With HSE06 hybrid DFT, we obtain for AlIn2PTe3 (space group Cm, No. 8) a calculated VBM–CBM gap of 0.71 eV. Calculations on BrClH2K4 (space group P2/m, No. 10) (under biaxial strain of +3% in the (001) plane, other dimensions fixed) with WC yield a calculated VBM–CBM gap of 3.35 eV. With r2SCAN meta-GGA, we obtain for RbAgSc2S4 (space group P-6m2) (on the lattice of RbKSc2S4) a calculated VBM–CBM gap of 2.05 eV. With HSE06 hybrid DFT, we obtain for Ba3Hf3PSb5 (space group Cm, No. 8) a calculated VBM–CBM gap of 0.00 eV. With r2SCAN meta-GGA, we obtain for Zr2RuIn (space group P4/mmm) (at 16 GPa) a calculated VBM–CBM gap of 0.00 eV. Calculations on LaLuO8Ta2 (space group C2, No. 5) with HSE06 hybrid DFT yield a calculated VBM–CBM gap of 5.70 eV. Calculations on MoNb2P6V2W (space group R3, No. 146) with GGA-PBEsol yield a calculated VBM–CBM gap of 0.00 eV. Calculations on In3GaAlN5 (space group R3m) (-1.5% biaxial strain in the (10-10) plane) with evGW0@r2SCAN yield a calculated VBM–CBM gap of 1.02 eV. With r2SCANh, we obtain for BaN2Sn2 (space group R-3m, No. 166) a calculated VBM–CBM gap of 0.45 eV. With GGA-PBEsol, we obtain for MgN2SrZn (space group I4mm, No. 107) (remark: doubtful: the gap is so narrow that the bands may be crossed or inverted) a calculated VBM–CBM gap of 0.04 eV. With RS-DDH, we obtain for CuLa3Se7Sn (space group P63, No. 173) (-1.5% uniaxial strain parallel to [11-20]) a calculated VBM–CBM gap of 2.13 eV. With HSE06 hybrid DFT, we obtain for cubic indium nitride (-3% biaxial strain parallel to (110)) a calculated VBM–CBM gap of 0.55 eV. Measurements on unstrained InN (zincblende, F-43m) find a band gap of 0.61 eV (direct). With r2SCAN meta-GGA, we obtain for Al2NiRh (space group R3m, No. 160) (same cell size and shape as NiAgAl2) a calculated VBM–CBM gap of 0.00 eV. Calculations on Ti3WNi2 (space group P4/mmm) (on the lattice of Ti3WIr2) with HISS yield a calculated VBM–CBM gap of 0.00 eV. With r2SCAN meta-GGA, we obtain for NaCl-type barium oxide (+0.8% uniaxial strain parallel to [001]) a calculated VBM–CBM gap of 2.36 eV. In experiments on unstrained BaO (NaCl structure, Fm-3m), the band gap is 3.98 eV (2 K, direct, at X). With HSE06 hybrid DFT, we obtain for Hg3PI3 (space group Pm) a calculated VBM–CBM gap of 1.47 eV. Calculations on wurtzite-derived N3PZn2 (-2% uniaxial strain parallel to [100]) with DD-RSH-CAM yield a calculated VBM–CBM gap of 4.93 eV. Experiment gives unstrained N3PZn2 (Cmc21) a band gap of 4.2 eV (powder, N K-edge X-ray emission and absorption spectroscopy). Calculations on HfS2Se6TiZr2 (space group P1, No. 1) with rVV10 yield a calculated VBM–CBM gap of 0.20 eV. With vdW-DF-cx, we obtain for Be2KLiP2 (space group C2/m, No. 12) a calculated VBM–CBM gap of 1.39 eV. With DFT-LDA, we obtain for matlockite-type bismuth oxide iodide a calculated VBM–CBM gap of 1.42 eV. When it is measured, the band gap is 1.77 eV. Calculations on BiO2Y2 (space group I4/mmm, No. 139) (+1.5% uniaxial strain parallel to [100]) with HSE06 hybrid DFT yield a calculated VBM–CBM gap of 0.00 eV. When unstrained BiO2Y2 (I4/mmm) is measured, the band gap is 0 eV (a metal, no gap). Calculations on SrCaNI (space group P-3m1) (-0.5% biaxial strain in the (0001) plane) with AM05 yield a calculated VBM–CBM gap of 2.15 eV. Calculations on BeMgGe2As4 (space group I-42m) with HSE06 hybrid DFT yield a calculated VBM–CBM gap of 0.43 eV. With vdW-DF3-opt2, we obtain for MgPb2SnTe4 (space group P4mm, No. 99) (remark: doubtful: the gap is so narrow that the bands may be crossed or inverted) a calculated VBM–CBM gap of 0.09 eV. Calculations on CCa2La4NSn2 (space group I4/mmm, No. 139) with HISS yield a calculated VBM–CBM gap of 0.00 eV. With GGA-PBEsol, we obtain for SrPbTeO6 (space group P312) (+1.5% shear strain between [0001] and [11-20]) a calculated VBM–CBM gap of 1.81 eV. With HSE06 hybrid DFT, we obtain for AlBaInTe4 (space group P4/nbm, No. 125) a calculated VBM–CBM gap of 1.68 eV. Calculations on BaNiO3 (barium nickelate) (space group P63mc, No. 186) (+3% uniaxial strain parallel to [11-20]) with HSE06 hybrid DFT yield a calculated VBM–CBM gap of 3.24 eV. Calculations on B6HfTi2 (space group P6/mmm, No. 191) with GGA-PBEsol yield a calculated VBM–CBM gap of 0.00 eV. Calculations on Ba2LaNbO6 (space group R-3) with HISS+SOC yield a calculated VBM–CBM gap of 5.42 eV. Calculations on ordered HfS1.5Se0.5 (space group Pm, No. 6) with HSE06 hybrid DFT yield a calculated VBM–CBM gap of 1.57 eV. Calculations on MgC2 (space group P42/mnm) (+1.6% biaxial strain in the (110) plane) with r2SCAN meta-GGA yield a calculated VBM–CBM gap of 3.00 eV.